Measurements on MnGe (P213) find a band gap of 0 eV (a metal, no gap). Within rMS-RPBEl, MnGe (space group P213) is found to have a theoretical band gap of 0.00 eV.